First-principles data

PW91 run on lanthanum aluminate in I4/mcm, +1.5% shear, axes [110] and [001] finished: effective mass of electrons = 0.64 mₑ
DFT-PBEsol run on TiWC in P3m1 finished: formation energy = -0.5 eV per atom
MACE-MPA-0 (machine-learned potential) run on ordered Hf0.5Ti1.5NbN3 in P3m1 finished: elastic constant C44 = 170.1 GPa
PET-MAD-S 1.6 (machine-learned potential) run on MoRh9 in P-6m2 finished: lowest zone-centre optic mode frequency (negative when imaginary) = 39.47 cm^-1
DFT-r2SCAN run on KNaNiF4 in Fmm2, -1.5% (001) biaxial strain finished: a = 5.489 Å, unit-cell parameter b = 5.493 Å, lattice constant c = 12.52 Å, crystallographic density Dx = 3.462 g/cc, mean nearest-neighbor separation = 2.104 Å, d_min(K–first shell) = 2.451 Å
GW (G0W0@PBE) run on NaCl-type calcium selenide, +1.2% axial strain in the [111] direction finished: calculated E_gap = 3.6 eV; vs measured: unstrained CaSe (NaCl structure, Fm-3m): band gap = 3.85 eV (2 K, indirect, X-Gamma)
DFT-PBE run on CsRbTiCl6 in F-43m finished: volume per atom = 31 Å³/atom
DFT-PBE run on germanium in C2/m (remark: doubtful: it includes the strain energy of another functional's geometry) finished: energy relative to the diamond cubic phase = 298.5 meV per atom
DFT-PBE run on ordered In0.5Al0.5As0.5Sb0.5 in Pmm2, -1% (001) biaxial strain finished: a = 4.301 Å, unit-cell parameter b = 4.343 Å, lattice constant c = 6.246 Å, crystallographic density Dx = 4.817 g/cc, mean nearest-neighbor separation = 2.603 Å, d_min(Al–first shell) = 2.535 Å
PBE0 run on ordered Si0.5Ge0.5 in R3m, +0.5% (0001) biaxial strain (remark: doubtful: the k-points may have missed a band edge, or a crossing of bands) finished: calculated E_gap = 1.7 eV; vs measured: Si0.5Ge0.5 (alloy, amorphous): optical gap = 1.45 eV (film, hydrogenated a-Si,Ge:H, about 50 at.% Ge, glow discharge, Tauc plot)
DFT-PBE run on ordered PdNiGe0.5Si1.5 in Pm, under biaxial strain of -3.6% in the (010) plane, other dimensions fixed (remark: doubtful) finished: E(ε) − E(0) = 38.98 meV per atom
DFT-PBEsol run on Sr2Hf2SiCl5 in Immm, -0.5% (010) biaxial strain (remark: doubtful) finished: density of states N(E) averaged over approximately EF ± 0.2 eV = 0.224 states/eV per atom
GFN1-xTB (tight binding) run on 10H-silicon carbide in P3m1, -1% axial strain in the [1-100] direction finished: volume per atom = 11 Å³/atom; vs measured: unstrained SiC (P3m1): volume = 10.34 Å³/atom (diffraction)
PBEsol+D3(BJ) run on Sb2STe2 in R3m finished: elastic constant C33 = 73.66 GPa, elastic constant C44 = 51.66 GPa, νH = 0.253
DFT-PBEsol run on IrMn in P4/mmm, -2.4% biaxial strain in the (001) plane finished: net spin moment = 0.0 μB per atom
DFT-PBEsol run on ordered ZnS0.75Se0.25 in Pm, +0.75% axial strain in the [001] direction finished: volume per atom = 20 Å³/atom